First-principles data

According to GGA-PBEsol, HfCuAl2 (space group P4/mmm) has a volume of 15.6 Å³/atom.
According to HSE06 hybrid DFT, orthorhombic AgAlO2 has a volume of 12.8 Å³/atom. As measured, AgAlO2 (Pna21) has a volume of 12.73 Å³/atom (diffraction).
At the GGA-PBEsol level, AgZn3InS5 (space group P1) (under an applied pressure of 4 GPa) shows a volume of 19.9 Å³/atom.
According to GGA-PBEsol, BeZn2S3 (space group Imm2) has a volume of 17.4 Å³/atom.
According to r2SCAN meta-GGA, Ti2V2CN3 (space group Cmmm) has a volume of 9.2 Å³/atom.
At the MACE-MPA-0+D3(BJ) (machine-learned potential) level, MgSnO3 (space group Cmcm) shows a volume of 10.9 Å³/atom.
At the Stillinger-Weber (force field) level, zinc-blende ZnS (space group F-43m) (-2% uniaxial strain along [001]) shows a volume of 19.7 Å³/atom. As measured, unstrained ZnS (F-43m) has a volume of 20.51 Å³/atom (diffraction).
At the r²SCAN+rVV10 level, CuF3 (space group C2/m) (-0.8% biaxial strain parallel to (001)) shows a volume of 11.7 Å³/atom.
According to PET-OMat-S (machine-learned potential), MgSiO3 post-perovskite has a volume of 8.4 Å³/atom. In experiments on MgSiO3 (Pbca), the volume is 10.40 Å³/atom (diffraction).
According to GGA-PBEsol, Ti6SeO5 (space group P-62m) (-1% biaxial strain parallel to (10-10)) has a volume of 10.5 Å³/atom.
At the GGA-PBEsol level, CsAlSi (space group P-6m2) shows a volume of 31.5 Å³/atom.
At the r²SCAN+rVV10 level, RuIr4 (space group R-3m) shows a volume of 13.9 Å³/atom.